Comparing methods with experiment: volume

C10H8CoN2S2 (C2/c): calculated: r2SCAN+rVV10 11.8 Å³/atom | measured: 13.15 Å³/atom (298 K, diffraction)
Pr2(C2O4)(HPO3)2·4H2O (P-1): calculated: DFT (r2SCAN) 11.35 Å³/atom | measured: 11.40 Å³/atom (296 K, diffraction)
C5H5Br2N (Pca21): calculated: r2SCAN+rVV10 12.91 Å³/atom; rVV10 13.03 Å³/atom; vdW-DF3-opt2 12.84 Å³/atom; optB86b-vdW 12.93 Å³/atom; HSE06+D3(BJ) 13.06 Å³/atom | measured: 13.59 Å³/atom (293 K, diffraction); 13.58 Å³/atom (297 K, diffraction)
C12H14O16Zn3 (P-1): calculated: r2SCAN+rVV10 9.18 Å³/atom | measured: 9.74 Å³/atom (298 K, diffraction)
RbAlO2 (Fd-3m): calculated: DFT (LDA) 15.75 Å³/atom; PET-OMAD-S (machine-learned potential) 16.31 Å³/atom; DFT (r2SCAN) 16.15 Å³/atom; DFT-PBE 16.7 Å³/atom; hybrid DFT (HSE06) 16.2 Å³/atom | measured: 15.47 Å³/atom (diffraction)
C16H24AgKN4O12 (I4/m): calculated: r2SCAN+rVV10 9.08 Å³/atom | measured: 9.69 Å³/atom (100 K, diffraction)
orthorhombic VO(SO4)·5H2O: calculated: r2SCAN+U+rVV10 9.03 Å³/atom | measured: 9.50 Å³/atom (diffraction)
CsTiP2S8 (Cc): calculated: r2SCAN+rVV10 26.82 Å³/atom | measured: 26.80 Å³/atom (220 K, diffraction)
C10H2F4 (P21/c): calculated: r2SCAN+rVV10 11.67 Å³/atom | measured: 12.46 Å³/atom (180 K, diffraction)
Zn2SiO4-V: calculated: PET-OMAD-S (machine-learned potential) 9.902 Å³/atom; PET-MAD-S 1.6 (machine-learned potential) 9.867 Å³/atom; DFT (r2SCAN) 9.881 Å³/atom; DFT-PBEsol 9.941 Å³/atom; hybrid DFT (HSE06) 9.983 Å³/atom | measured: 9.90 Å³/atom (diffraction)
Ca3Ir4Si4 (I-43m): calculated: DFT-PBE 18.93 Å³/atom; DFT (r2SCAN) 18.58 Å³/atom | measured: 18.55 Å³/atom (diffraction)
C28H22O2S4 (P21/c): calculated: r2SCAN+D3(BJ) 10.54 Å³/atom; rVV10 10.55 Å³/atom; r2SCAN+rVV10 10.47 Å³/atom; r2SCAN+D3(BJ)-ATM 10.68 Å³/atom; DFT (LDA) 9.896 Å³/atom | measured: 10.96 Å³/atom (173 K, diffraction)
CaHCl (P4/nmm): calculated: DFT-PBE 18.12 Å³/atom | measured: 16.96 Å³/atom (diffraction)
KMoO2(AsO4) (Pnma): calculated: DFT (r2SCAN) 13.85 Å³/atom | measured: 13.70 Å³/atom (293 K, diffraction)
C5H4N2O2 (Pnma): calculated: r2SCAN+rVV10 9.59 Å³/atom | measured: 10.10 Å³/atom (150 K, diffraction)
C6H6N4S4 (C2/c): calculated: r2SCAN+rVV10 12.36 Å³/atom | measured: 13.40 Å³/atom (293 K, diffraction)